DFT results

crystal	symmetry	case	functional	remark	result	experiment
Ge2SSe	P21/m	+0.75% uniaxial strain along [010]	rev-vdW-DF2	-	electron effective mass 0.26 m_e	-
AlAgTe2	I-42d	-	DFT (LDA)	-	computed smallest direct gap 1.099 eV	band gap 2.27 eV (chalcopyrite, 300 K)
6H-SiC	-	-	DFT-r2SCAN	without LO-TO splitting	highest zone-center phonon 955 cm-1	SiC (3-layer polytype, F-43m): highest zone-centre phonon 795 cm⁻¹ (Raman)
ZnMnPI	P3m1	-	DFT-PBEsol	not the ground state	density of states within about 0.2 eV of the Fermi level 0.260 states/eV per atom; mean Fermi velocity 2.777 10⁵ m/s; spin polarisation near the Fermi level -31.38 %; largest spin moment on one atom 4.086 μB	-
WO2	-	two-dimensional (2D) nanosheet	HSE06@PBE	-	computed band gap 2.16 eV	-
AlInO3	Cm	-	DFT-PBEsol	-	computed band gap 1.80 eV	-
spinel Ge2SiN4	-	-	MACE-MPA-0 (machine-learned potential)	-	formation energy -0.26 eV/atom	-
CoPdB	Fmmm	-	PET-OMat-S (machine-learned potential)	-	lowest optical phonon at the zone centre (negative if imaginary) -170.4 cm⁻¹	-
AlGaIn2O6	P-6m2	-2% isotropic strain within the (11-20) plane	DFT-PBEsol	-	static dielectric constant 11.1	-
Sn2In4Au3	P-3m1	uniaxial [0001] strain of +2.25%, laterally clamped	DFT-r2SCAN	-	density of states within about 0.2 eV of the Fermi level 0.352 states/eV per atom; energy relative to the unstrained cell 4.070 meV/atom; uniaxial stress, positive in tension 2.326 GPa	-
rutile TiO2	-	-0.5% isotropic strain within the (001) plane	GFN1-xTB (tight binding)	without LO-TO splitting	highest zone-center phonon 679 cm-1	unstrained TiO2 (rutile, P42/mnm): highest zone-centre phonon 826 cm⁻¹ (Raman-active B2g mode)
ordered SnS1.5Se0.5	P3m1	-2.4% isotropic strain within the (0001) plane	PBEsol+D3	-	hole mass (harmonic mean over directions) 0.463 m_e	-
NbSn2SSe5	-	sheet, -2% biaxial strain in its plane	DFT-PBE	-	density of states within about 0.2 eV of the Fermi level 0.218 states/eV per atom; energy relative to the unstrained cell 7.752 meV/atom; mean in-plane stress, positive in tension -1.496 N/m	-
Cu7InO4	C2/m	-	DFT-r2SCAN	-	computed band gap 0.45 eV	-
PtSnSe4	-	two-dimensional (2D) nanosheet, under an in-plane biaxial strain of +1.5%	optB88-vdW	-	energy relative to the unstrained cell 4.675 meV/atom; mean in-plane stress, positive in tension 1.161 N/m	-
zinc-blende CdS	F-43m	uniaxially strained by +1.5% along [001]	GW (G₀W₀@PBE)	-	computed smallest direct gap 1.899 eV	unstrained CdS (zincblende, F-43m): band gap 2.4 eV (300 K, direct)
SnZrS3Se	P3m1	at 4.5 gigapascals	PBE0	-	computed smallest direct gap 2.683 eV	-
VTi4N5	R-3m	+1.5% isotropic strain within the (11-20) plane	DFT (LDA)	-	density of states within about 0.2 eV of the Fermi level 0.479 states/eV per atom	-
AlGa2As3	P3m1	+2.4% biaxial (0001) strain at constant perpendicular cell length	DFT-PBEsol	-	mean distance to the nearest neighbour 2.484 Å; shortest distance from Ga to its first shell of neighbours 2.481 Å; longest distance from Ga to its first shell of neighbours 2.512 Å	-
MnP-type NiSi	Pnma	-0.8% isotropic strain within the (010) plane	PET-MAD-S 1.6 (machine-learned potential)	-	volume 11.9 Å³/atom	unstrained NiSi (Pnma): volume 12.09 Å³/atom (diffraction)
BAlP2	P3m1	-	DFT-PBE	-	formation energy -0.22 eV/atom	-
Li3SrAlTe4	P-43m	-	DFT (LDA)	-	electron effective mass 0.30 m_e	-
ZrS3	P2_1/m	+1% isotropic strain within the (001) plane	r²SCAN+D3(BJ)	-	lattice constant a 5.188 Å; lattice constant b 3.670 Å; lattice constant c 8.941 Å; density 3.686 g/cm³; mean distance to the nearest neighbour 2.338 Å; shortest distance from S to its first shell of neighbours 2.066 Å	ZrS3 (P21/m): a = 5.111, b = 3.618, c = 8.973 Å (powder XRD at room temperature, on the paper's own axes); unstrained ZrS3 (monoclinic, P21/m): density 3.66 g/cm³ (298 K)
PbSi4C5	R3m	-	PET-MAD-S 1.6 (machine-learned potential)	-	formation energy 0.20 eV/atom	-